Simulation summary

altaite (lead monotelluride)
functional: GFN1-xTB (tight binding)
shear modulus (Hill average): 49.96 GPa
Young's modulus (Hill average): 128.1 GPa
elastic constant C11: 321.9 GPa
elastic constant C12: -14.20 GPa
elastic constant C44: 15.04 GPa
Poisson's ratio (Hill average): 0.282
measured: shear modulus = 22.6 GPa, Young's modulus = 56 GPa (cubic, 293 K, polycrystal average from single-crystal data), C11 = 104 GPa (ultrasound velocity), C12 = 7.64 GPa (single crystal, 303.2 K), C44 = 13 GPa (302 K, ultrasonic pulse-echo), Poisson's ratio = 0.28 (300 K, ultrasonic pulse-echo)

CsCl-type CuY
functional: MACE-MPA-0 (machine-learned potential)
shear modulus (Hill average): 34.52 GPa
Young's modulus (Hill average): 89.12 GPa
elastic constant C11: 108.3 GPa
elastic constant C12: 52.38 GPa
elastic constant C44: 39.76 GPa
Poisson's ratio (Hill average): 0.291
measured: C11 = 113.4 GPa (300 K, experiment quoted from Morris et al. 2004), C12 = 47.7 GPa, C44 = 32.3 GPa (300 K, experiment quoted from Morris et al. 2004), Poisson's ratio = 0.3 (from measured elastic constants)

ordered Cs₀.₇₅Na₀.₂₅F (space group Pm-3m, No. 221)
functional: DFT-PBE
shear modulus (Hill average): 10.70 GPa
Young's modulus (Hill average): 27.76 GPa
highest zone-centre vibration of the computed cell: 169.7 cm⁻¹
Poisson's ratio (Hill average): 0.297
longitudinal speed of sound in a polycrystal: 3.051 km/s
transverse speed of sound in a polycrystal: 1.638 km/s

LuOF (space group R-3m)
functional: PET-OMAD-S (machine-learned potential)
shear modulus (Hill average): 98.68 GPa
Young's modulus (Hill average): 237.3 GPa
elastic constant C11: 333.1 GPa
elastic constant C12: 12.69 GPa
elastic constant C13: 87.32 GPa
elastic constant C33: 175.0 GPa

3R-copper indium oxide
functional: DFT-PBEsol
shear modulus (Hill average): 37.21 GPa
Young's modulus (Hill average): 102.4 GPa
elastic constant C11: 180.9 GPa
elastic constant C12: 79.59 GPa
elastic constant C13: 110.9 GPa

cubic dimagnesium germanide
functional: PET-OMAD-S (machine-learned potential)
shear modulus (Hill average): 35.30 GPa
Young's modulus (Hill average): 85.25 GPa
elastic constant C11: 95.55 GPa
elastic constant C12: 25.05 GPa
elastic constant C44: 35.34 GPa
Poisson's ratio (Hill average): 0.207
measured: shear modulus = 46.8 GPa (Voigt average from measured stiffnesses), C11 = 118 GPa (single crystal, 298 K, adiabatic), C12 = 23 GPa, C44 = 47 GPa (single crystal, 298 K, adiabatic)

half-Heusler PtLuSb (space group F-43m, No. 216)
functional: PET-OMAD-S (machine-learned potential)
shear modulus (Hill average): 48.64 GPa
Young's modulus (Hill average): 125.8 GPa
elastic constant C11: 168.1 GPa
elastic constant C12: 68.40 GPa
elastic constant C44: 47.86 GPa
Poisson's ratio (Hill average): 0.294

Ga4As3N (space group P-43m)
functional: DFT-PBEsol
shear modulus (Hill average): 43.82 GPa
Young's modulus (Hill average): 112.0 GPa
highest zone-centre vibration of the computed cell: 435.5 cm⁻¹
energy of mixing from GaAs and GaN in the F-43m structure: 200.6 meV/atom
Poisson's ratio (Hill average): 0.278
Vickers hardness (empirical estimate): 6.616 GPa